Simulation summary

DFT-PBE predicts that Fe3Si (Pm-3m) has a ΔEf of -0.24 eV/atom. As measured, Fe3Si (Fm-3m) has a formation enthalpy of -93.8 kJ/mol (298 K). MACE-MPA-0 (machine-learned potential) gives HfTiN2 (P-6m2) a wavenumber of the lowest-lying optical phonon at the Brillouin zone centre (negative if imaginary) of 179.7 cm-1. SCAN gives monoclinic NiHfGeSi (#6) (remark: doubtful: it includes the strain energy of another functional's geometry) a ΔEf of -0.35 eV/atom. SevenNet-0 (machine-learned potential) predicts that hexagonal RuW (#187) has a ΔEf of -0.01 eV/atom. DFT (LDA) predicts that Ir4GeSi3 (R3) has a ΔEf of -0.52 eV/atom. PBE+D3(BJ) predicts that trigonal VMoS₃Te (#156) ((0001) in-plane biaxial strain of +2.4%) has a cell length a of 3.318 Å, a unit-cell edge length c of 11.94 Å, a mass per unit volume of 5.406 g/cc, an average nearest-neighbor distance of 2.450 Å, a shortest bond length from Te to its first coordination sphere of 2.716 Å and a first-shell Te bond distance (max.) of 2.716 Å. GW (G₀W₀@LDA) gives cubic perovskite NbKO₃ ((001) in-plane biaxial strain of +1%) a calculated energy gap of 2.51 eV. DFT-PBE predicts that tetragonal SnTi₂PbSe₆ (#123) has a mass per unit volume of 5.942 g/cc, an average nearest-neighbor distance of 2.704 Å, a cell length a of 4.993 Å, a unit-cell edge length c of 10.04 Å and an average Se-site bond length (2 nearest neighbors) of 2.501 Å. DFT (LDA) gives WMoS4 (Pm) a calculated direct gap Eg,dir of 1.556 eV. In the lab, WMoS4 (alloy, P63/mmc) shows a smallest direct gap of 1.92 eV (80 K, reflectance). PET-MAD-S 1.6 (machine-learned potential) gives orthorhombic TlGaInSb₃ (#44) a wavenumber of the lowest-lying optical phonon at the Brillouin zone centre (negative if imaginary) of 31.62 cm-1. PET-MAD-S 1.6 (machine-learned potential) gives TaVS5 (Pm) (remark: without LO-TO splitting) a highest Γ-point phonon frequency of 410 cm-1. DFT-PBEsol predicts that an isolated sheet of CrAsS₄ (remark: not the ground state; doubtful: the k-mesh, or the interpolation on it, may be too coarse) has a net magnetization of 0.48 μB per atom.